{"formula": "SrCaCu2O4", "sg": "P4/mmm", "xc": "SevenNet-l3i5 (machine-learned potential)", "volume [Å³ per atom]": 12.8}
{"formula": "tetragonal Hf4CN", "sg": "I-4m2, tetragonal", "case": "-1.5% isotropic strain within the (001) plane", "xc": "DFT-PBEsol", "volume [Å³ per atom]": 15.3}
{"formula": "4H-SnS2", "xc": "r2SCAN+rVV10", "volume [Å³ per atom]": 23.0}
{"formula": "tetragonal Ag2CuNi", "sg": "P4/mmm, tetragonal", "case": "pressure: 16 GPa", "xc": "EAM (force field)", "volume [Å³ per atom]": 13.2}
{"formula": "monoclinic PtNi3Ge4", "sg": "Pm, monoclinic", "case": "+1% isotropic strain within the (100) plane", "xc": "PET-OMat-S (machine-learned potential)", "volume [Å³ per atom]": 14.6}
{"formula": "RbNaCO3", "sg": "P3m1", "xc": "DFT-PBEsol", "volume [Å³ per atom]": 15.8}
{"formula": "cubic Sn5Si3", "sg": "P-43m, cubic", "xc": "PET-OMat-S (machine-learned potential)", "volume [Å³ per atom]": 30.0}
{"formula": "trigonal Mo2SSe3", "sg": "P3m1, trigonal", "case": "-1% isotropic strain within the (0001) plane", "xc": "DFT (LDA)", "volume [Å³ per atom]": 18.5}
{"formula": "orthorhombic GeSiO4", "sg": "P2_12_12, orthorhombic", "xc": "PET-OMAD-S (machine-learned potential)", "volume [Å³ per atom]": 8.5}
{"formula": "2H-MoTe2", "xc": "rev-vdW-DF2", "volume [Å³ per atom]": 25.4, "experimental value": "volume 24.96 Å³/atom (diffraction)"}
{"formula": "rhombohedral InSbSeTe2", "sg": "R3m, rhombohedral", "case": "-1.5% [1-100] uniaxial strain", "xc": "PBE+D3(BJ)", "volume [Å³ per atom]": 28.8}
{"formula": "tetragonal Ge2Si", "sg": "I4/mmm, tetragonal", "xc": "DFT-PBE", "volume [Å³ per atom]": 18.7}
{"formula": "tetragonal Y2CoIn8", "sg": "P4/mmm, tetragonal", "xc": "r2SCAN+rVV10", "volume [Å³ per atom]": 22.6}
{"formula": "rhombohedral CdCl2", "sg": "R-3m, rhombohedral", "xc": "revPBE+D3(BJ)", "volume [Å³ per atom]": 24.5, "experimental value": "volume 24.94 Å³/atom (diffraction)"}
{"formula": "ε-GaTe", "xc": "PBE+D3(BJ)", "volume [Å³ per atom]": 29.8, "experimental value": "GaTe (C2/m): volume 29.94 Å³/atom (diffraction)"}
{"formula": "trigonal Co5PdNi4", "sg": "P3m1, trigonal", "case": "-0.75% isotropic strain within the (0001) plane", "xc": "SevenNet-0 (machine-learned potential)", "volume [Å³ per atom]": 11.3}